Simulation summary

We ran GFN1-xTB (tight binding) on zinc-blende AlAs (space group F-43m) and found that its shear modulus (Hill average) is 27.48 GPa, its Young's modulus (Hill average) is 72.56 GPa, its elastic constant C11 is 90.25 GPa, its elastic constant C12 is 55.74 GPa, its elastic constant C44 is 37.54 GPa and its Poisson's ratio (Hill average) is 0.320. Experimentally, it has a shear modulus of 42.4 GPa, a Young's modulus of 116 GPa, a C11 of 119.3 GPa (zinc blende, 300 K), a C12 of 57 GPa (zincblende, 298 K), a C44 of 57.2 GPa (zinc blende, 300 K) and a Poisson's ratio of 0.27.
When delafossite AgInO2 (space group R-3m) is calculated with HSE06@PBE, the calculated smallest direct gap is 2.528 eV. In the lab, it shows a smallest direct gap of 3.0 eV (3-layer polytype, powder, diffuse reflectance).
When rhombohedral Pd3PtAl3Ge (space group #146) is calculated with MACE-MPA-0 (machine-learned potential), the bulk modulus is 140 GPa.
When monoclinic CsInSe3 (space group #14) is calculated with r2SCAN+rVV10, the calculated smallest direct gap is 1.797 eV.
We ran PET-MAD-S 1.6 (machine-learned potential) on a (010)-oriented surface of monoclinic TiIrSi2 (space group #11) (8.0 Å thick) and found that its surface energy is 1.45 J/m².
When the point defect Zn_{Al} (site 4 of 5) in trigonal ordered W0.5Mo0.5Al5 (space group #149) (1 out of 40) is calculated with GGA-PBEsol, the lattice constant a is 4.876 Å, the lattice constant c is 8.821 Å, the mean distance from the doped site to its 12 nearest neighbours is 2.760 Å and the change in volume per atom is -0.160 %.
When the neutral point defect v_{Te} (next to 1 Hf and 2 Zr) in a sheet of ordered Hf0.5Zr0.5STe (supercell of 36 atoms) is calculated with GGA-PBEsol (remark: doubtful), the work function is 4.57 eV.
We ran HSE06@PBE on a (100) slab of RbGaF4 (with a thickness of about 7 Å, orientation given in the ordered crystal's own axes) and found that its ionization energy is 10.40 eV.
We ran WC on a (11-20)-oriented surface of rhombohedral ordered NaTa0.5Nb0.5O3 (space group #148) (5.5 Å thick) and found that its ionization energy is 5.73 eV.
When rhombohedral ordered Ga0.5Al0.5N (space group #160) is calculated with GLLB-SC, the calculated band gap is 4.35 eV.
We ran r²SCAN on the point defect Ta_{Zr} in cubic ordered BaZr0.5Ti0.5O3 (space group #225) (1 out of 4) and found that its calculated widest gap near the Fermi level is 2.712 eV and its calculated gap between filled and empty levels is 0.000 eV. Experimentally, undoped BaZr0.5Ti0.5O3 (alloy, Pm-3m) has a band gap of 3.3 eV (diffuse reflectance).
We ran revPBE on the neutral point defect v_{W} (site 2 of 3) in orthorhombic NbW3S8 (space group #25) (24 atoms per supercell, pure elements as reference) (remark: doubtful: it includes the strain energy of another functional's geometry) and found that its formation energy is 4.85 eV.